[MS-PBEl] cubic YMgLa2 (Fm-3m), lattice fixed to that of CaMgLa2: computed band gap = 0.00 eV
[HSE06] orthorhombic BaCaIrAgN (Imma), biaxially strained by +1% in the (001) plane: computed band gap = 0.00 eV
[HSE06] CoTiNi2N (P4/mmm), on the lattice of CoPtNi2N (remark: doubtful): computed band gap = 0.00 eV
[r2SCAN+SOC] monoclinic CsNa2SbSeS3 (Cm): computed band gap = 2.48 eV
[r2SCAN+D3(BJ)] monoclinic HgPSeS2 (C2/m): computed band gap = 0.79 eV
[HSE12] tetragonal Cs2Ba2AsSb (P4mm), under 1 GPa pressure: computed band gap = 1.87 eV
[DSH] trigonal ordered Ga0.625Al0.375Sb (P3m1): computed band gap = 1.02 eV
[r2SCAN] cubic ordered NaBr0.75I0.25 (Pm-3m): computed band gap = 4.77 eV
[HSE06] rhombohedral Ge5HfN8 (R-3m): computed band gap = 2.26 eV
[HISS] rhombohedral CdInPSe (R3m): computed band gap = 1.76 eV
[rMGGAC] AlAs, +3.6% [001]/[110] shear strain: computed band gap = 2.05 eV; vs measured: unstrained AlAs (F-43m): band gap 2.16 eV
[HISS] tetragonal NiSe (P42/mmc) (remark: doubtful): computed band gap = 0.83 eV